First-principles data

* N3 Ta1 V1 [#62]: r2SCAN ΔEf -1.06 eV/atom
* Be2 Fe1 [#189]: PBE ΔEf -0.14 eV/atom
* B1 Ba1 Bi1 O4 [#12]: r2SCAN calculated Eg 3.14 eV
* scheelite-type PbWO4 [I41/a]: an optimally tuned hybrid (PBE-based) tuned fraction of short-range exact exchange 22.4 %, WF spread Ω for the orbital used to tune the hybrid 1.15 Å²
* Au1 F1 Sr1 Te1 [#129]: r2SCAN ΔEf -2.02 eV/atom
* Ca4 Ir3 Y3 [#229]: r2SCAN volume per atom 26.1 Å3/atom
* copper iron selenide (CuFeSe₂) [#111]: PBE calculated Eg 0.00 eV
* As1 Bi1 Na6 [#129]: r²SCAN+rVV10 volume per atom 24.5 Å3/atom
* RaBaPo2 [P-3m1]: r2SCAN volume per atom 49.2 Å3/atom
* Al1 Re1 Si1 [#43]: r2SCAN ΔEf -0.43 eV/atom
* RbGaSb2 [P42/ncm]: r²SCAN+rVV10 net magnetic moment μ 0.00 μB per atom
* As1 Ca1 Rb1 [#129]: HSE06 calculated Eg 2.03 eV
* HfIrSi [Pnma], no spin: r2SCAN volume per atom 15.7 Å3/atom
* γ-tellurium dioxide: r2SCAN volume per atom 15.8 Å3/atom; vs experiment: volume = 15.23 Å³/atom (diffraction)
* Ti3Ni3GaSi2 [P-62m]: PBE net magnetic moment μ 0.00 μB per atom
* Y2ThS4 [Cmmm]: r2SCAN bulk modulus B 65 GPa
* thorium monoantimonide (ThSb) [#225], (100) surface plane: r²SCAN+rVV10 electron work function 3.48 eV
* SrRh4As3 [P4/mmm]: r2SCAN volume per atom 18.1 Å3/atom
* Cr2 F6 V1 [#14]: r²SCAN+U density 3.90 g/cm3
* Ba2 Bi1 La1 O6 [#225]: r²SCANh calculated Eg^dir 4.02 eV, density 6.96 g/cm3, energy relative to competing phases 28 meV atom⁻¹; vs experiment: Ba2 Bi1 La1 O6 (monoclinic double perovskite, C2/m): optical gap = 1.77 eV (powder, diffuse reflectance)
* Co1 F4 Na1 [#14]: r²SCAN+U ΔEf -2.49 eV/atom
* RbCuMnSe2 [I-4m2]: r2SCAN density 5.00 g/cm3, energy relative to competing phases -17 meV atom⁻¹, cohesive energy (E_coh) 3.55 eV/atom
* HBrO3 [Cc]: HSE06 calculated Eg 4.92 eV
* Li1 Mn2 P3 Zn2 [#44]: HSE06 calculated Eg 1.17 eV
* Cr5 O8 [#166]: r2SCAN net magnetic moment μ 0.15 μB per atom
* Au1 Pa1 Si1 [#109]: r2SCAN net magnetic moment μ 0.00 μB per atom
* Co1 Mn1 Pt2 [#119]: r²SCAN+rVV10 net magnetic moment μ 0.57 μB per atom
* Eu1 Pd1 Sn2 [#63]: r2SCAN shear modulus 25 GPa, E-modulus 66 GPa
* samarium nitride (SmN) [#225]: r2SCAN ΔEf -1.73 eV/atom; vs experiment: formation enthalpy = -330 kJ/mol, or -1.71 eV/atom (rock salt)
* Ir1 Re1 U2 [#25]: r2SCAN bulk modulus B 155 GPa
* Lu2CdSnO6 [R3]: r²SCANh net magnetic moment μ 0.00 μB per atom
* F2 Mn1 O1 [#36]: r²SCAN+rVV10 density 4.26 g/cm3, energy relative to competing phases 58 meV atom⁻¹, cohesive energy (E_coh) 4.40 eV/atom